Calculated properties

When a sheet of PbSnO2 [P4mm] (2 layers) is calculated with HSE06@PBE, the calculated smallest direct gap is 2.078 eV. When a (100) surface slab of germanium monotelluride (thickness ≈ 12 Å) is calculated with DFT-HSE06, the calculated smallest direct gap is 0.743 eV. We ran HSE06@PBE on ordered Sn0.5Ge0.5Se [Pmc21, #26] and found that its calculated smallest direct gap is 1.391 eV. When ordered CsBr0.5I0.5 [P4/mmm, #123] is calculated with HSE06@PBE, the calculated smallest direct gap is 4.740 eV. When a sheet of MoSSe [Cm] (1 layer) is calculated with r2SCAN+D3(BJ), the calculated smallest direct gap is 1.670 eV. In experiments on Pb2Se3Sn (alloy, Fm-3m), the band gap is 0.1 eV (film, doped, 2 K, infrared Landau-level magneto-spectroscopy). When Pb2Se3Sn (100) [I4/mmm, #139] (4.3 Å thick film) is calculated with DFT-PBEsol, the calculated smallest direct gap is 1.230 eV. We ran DFT-PBE on a 2D sheet of ordered Hf0.5Zr0.5Se2 [C2/m, #12] (2-layer) and found that its calculated smallest direct gap is 0.312 eV. When CdS3Te2Zn4 (11-20) [R3m, #160] (8.3 Å thick film) is calculated with DFT-HSE06, the calculated smallest direct gap is 2.574 eV. We ran r2SCAN+D4 on Bi2InSbTe6 [Cm, #8] (remark: doubtful: the gap is so narrow that the bands may be crossed or inverted) and found that its calculated smallest direct gap is 0.659 eV. Experiment gives bulk In2O3 (cubic bixbyite, Ia-3) a band gap of 2.9 eV. When the (100) surface of In2O3 [Pbcn] (16.0 Å film) is calculated with HSE06@PBE, the calculated smallest direct gap is 2.184 eV. We ran PBE+D3(BJ) on a 2D sheet of SSeSn [P1, #1] (1 ML) and found that its calculated smallest direct gap is 1.406 eV. In experiments on bulk Ga2O3 (β, C2/m), the smallest direct gap is 4.9 eV (ARPES). When β-gallia (100) [C2/m, #12] (18.2 Å thick film) is calculated with DFT-r2SCAN, the calculated smallest direct gap is 2.616 eV.